formula	space group	theory	calculated Eg [eV]	observed
Na2MgF4	Cmmm	HSE06	8.9	-
Y4CdCl12	C2/m	HSE06	1.1	-
B8 BaO	-	HSE06	3.8	BaO (rocksalt, Fm-3m): band gap = 4.0 eV
Ca3BN3	P4/mmm	HSE06	1.4	-
Ba2AlNbO6	R-3m	HSE06	4.2	-
Na3LiPd2H9	P-3m1	r²SCAN	0.0	-
CoGe	P6/mmm	r²SCAN	0.0	CoGe (P213): band gap = 0 eV (metallic, no gap)
HfSnO3	R-3	r2SCAN+rVV10	2.5	-
GeAs2Te2	C2/m	HSE06	0.0	-
VMoS3	P21/m	r²SCAN	0.0	-
BaPtSi	P213	r²SCAN	0.0	-
Cs3Na2TaO5	P-1	HSE06	4.2	-
Na3As	P63/mmc	HSE06	0.8	-
Cd(NH3)2Br2	C2/m	HSE06	4.6	-
ZnGa2Se4	Pmm2	G0W0 with spin-orbit coupling	1.6	ZnGa2Se4 (phase not stated): band gap = 2.2 eV (298 K, approximate)
Rb2Th2P3F	R-3m	GW (G0W0@r2SCAN)	1.7	-